Calculated properties

WMoS3Se, sheet, +2% uniaxial strain in its plane, at right angles to a shortest lattice vector by PET-OMat-S (machine-learned potential) => lowest optical phonon frequency at Γ (imaginary shown as negative) 119.9 cm^-1
Na2SiS3 (Cmc2_1, No. 36), same cell size and shape as Ag2SiS3 by PBEsol+D3(BJ) => calculated E_g (direct) 3.114 eV
CrMnIrNi (Pmmm, No. 47) by PBEsol (remark: not the ground state; doubtful) => mean atomic volume 11.5 Å³/atom
Mn5Fe2Ni7 (P4/mmm, No. 123) by PBEsol => net magnetic moment μ 2.01 Bohr magnetons per atom
Ni3Ir4 (I4/mmm, No. 139) by r2SCAN => DOS within ~0.2 eV of E_F 1.189 states/eV per atom
ordered ZnS0.75Se0.25 (P-4m2, No. 115) by MACE-MPA-0 (machine-learned potential) => elastic stiffness constant C44 43.13 GPa, ν_VRH 0.305, longitudinal sound velocity v_l (polycrystalline) 4.962 km/s, transverse wave speed c_T in a polycrystalline solid 2.627 km/s, Debye temperature from elastic constants 316.6 K
Cr2MoNb2N5 (P1, No. 1) by PBEsol => ρ 7.907 g/cm3, avg. NN distance r_NN 2.037 Å, lattice constant a 5.203 Å, cell length b 5.984 Å, lattice constant c 6.688 Å, avg. NN distance at the Mo site (6 neighbors) 2.173 Å
ordered Si0.5Ge0.5O2 (P2_1/c, No. 14) by r2SCAN => calculated band gap 3.90 eV
MnNi3 (I4/mmm, No. 139) by SevenNet-l3i5 (machine-learned potential) => mean atomic volume 11.2 Å³/atom [measured: MnNi3 (Pm-3m): volume 11.60 Å³/atom (diffraction)]
ordered Cd0.25Hg0.75Te (Pmn2_1, No. 31), (001) plane strained biaxially by -2.25% by PBEsol => mean atomic volume 33.6 Å³/atom
cubic perovskite SrNbO3 by PBEsol+DMFT => largest screened d-shell local moment in the paramagnetic phase 0.157 μB, max. d-shell μ_inst 1.493 μB, mass enhancement m*/m 1.218
V5Ru (P4/mmm, No. 123) by PBEsol => incompressibility 225 GPa
C3H5N9 (P-1, No. 2), pressurized to 1.5 GPa by rVV10 => mean atomic volume 9.0 Å³/atom [measured: C3H5N9 (P-1) at ambient pressure: volume 9.92 Å³/atom (150 K, diffraction)]
KAlTe2 (P4_2/m, No. 84), (001) plane strained biaxially by +1.5% by mBJ => hole effective mass m_h* harmonically averaged over directions 1.211 m₀
AgHf2N3 (P-3m1, No. 164) by DD-PBE0 => calculated band gap 2.52 eV
hcp elemental tantalum by LDA => mean atomic volume 17.6 Å³/atom [measured: Ta (P-421m): volume 18.41 Å³/atom (diffraction)]
C8H24N6NiO4 (P-1, No. 2) by mBEEF => net magnetic moment μ 0.05 Bohr magnetons per atom
Ti4Mn3Ru (Pmmm, No. 47), (001) in-plane biaxial strain of -2.4%, no out-of-plane cell relaxation by r2SCAN (remark: doubtful) => calculated band gap 0.00 eV
Co4CuAl3 (R-3m, No. 166) by SevenNet-l3i5 (machine-learned potential) => elastic stiffness constant C44 71.58 GPa, ν_VRH 0.315, longitudinal sound velocity v_l (polycrystalline) 6.687 km/s, transverse wave speed c_T in a polycrystalline solid 3.473 km/s, Debye temperature from elastic constants 513.8 K
AgCuHgSiS4 (I-4, No. 82) by r2SCAN => mean atomic volume 20.7 Å³/atom
HfVO4 (C2/m, No. 12) by r2SCAN => formation energy from the elements -3.24 eV/atom
ordered RbMg0.5Hg0.5F3 (Fm-3m, No. 225) by HSE06 => formation energy from the elements -2.73 eV/atom
Li3Y3AgCuZn (P-6) by PET-OMat-S (machine-learned potential) => elastic stiffness constant C44 16.81 GPa, ν_VRH 0.421, longitudinal sound velocity v_l (polycrystalline) 3.366 km/s, transverse wave speed c_T in a polycrystalline solid 1.245 km/s, Debye temperature from elastic constants 151.6 K
ordered Zr0.5Ti0.5Te2 (P2/m, No. 10) by rSCAN (remark: doubtful) => DOS within ~0.2 eV of E_F 0.308 states/eV per atom